At the hybrid DFT (HSE06) level, Cu1 In1 O3 Se1 Sr2 (space group P4/nmm) shows a calculated smallest direct gap of 1.609 eV. In the lab, it shows a band gap of 1.88 eV (powder, diffuse reflectance). According to WC, dipotassium pentafluoroaluminate (space group P4/mmm) has a calculated smallest direct gap of 6.660 eV. According to mBJ, Mg2VN3 (space group C2/c) (on the lattice of Mg2TaN3) has a calculated smallest direct gap of 1.304 eV. According to DD-PBE0, GaAlO3 (space group R32) has a calculated smallest direct gap of 7.291 eV. Experimentally, GaAlO3 (alloy, R-3c) has a band gap of 6.45 eV (film, XPS energy-loss onset). According to hybrid DFT (HSE06), LiRhSe₂ (lithium rhodium selenide) (space group R3̄m) has a calculated smallest direct gap of 1.867 eV, a hole mass (harmonic mean over directions) of 0.930 m_e, a shear modulus (Hill average) of 27.58 GPa, a Young's modulus (Hill average) of 71.81 GPa, an elastic constant C11 of 140.2 GPa and an elastic constant C12 of 52.20 GPa. At the r²SCANh level, magnesium boronitride (space group P4/mmm) shows a calculated smallest direct gap of 1.499 eV. At the CAM-B3LYP+SOC level, Br1 F2 Na1 (space group P6₃/mmc) shows a calculated smallest direct gap of 6.120 eV. According to M08-HX, TiRhAs (titanium rhodium arsenide) (space group F4̄3m) has a calculated smallest direct gap of 4.837 eV. At the HISS level, Ti2S3Se (space group C2/m) (on the lattice of Zr2S3Se) shows a calculated smallest direct gap of 1.624 eV. According to DFT-PBEsol, Mg4SiGeO8 (space group F-43m) has a calculated smallest direct gap of 3.895 eV. At the RS-DDH level, Al1 C1 O1 Y1 (space group R3̄m) shows a calculated smallest direct gap of 1.952 eV. According to hybrid DFT (HSE06), Ag₂MgHgF₆ (silver magnesium mercury fluoride) (space group R3) (cell parameters taken from Na₂MgHgF₆) has a calculated smallest direct gap of 3.161 eV. According to hybrid DFT (HSE06), Zn2HfSnO6 (space group R3) has a calculated smallest direct gap of 4.431 eV. According to DFT (r2SCAN), 2H-SnS2 (space group P-3m1) has a calculated smallest direct gap of 2.281 eV. Experimentally, SnS2 (P-3m1) has a smallest direct gap of 2.88 eV (CdI2 type, single crystal, forbidden direct transitions, optical absorption). At the PBE0 level, Al1 In1 O7 Si2 (space group C2) shows a calculated smallest direct gap of 6.220 eV. According to evGW0@r²SCAN, AgCNSe (space group Pnnm) has a calculated smallest direct gap of 3.470 eV.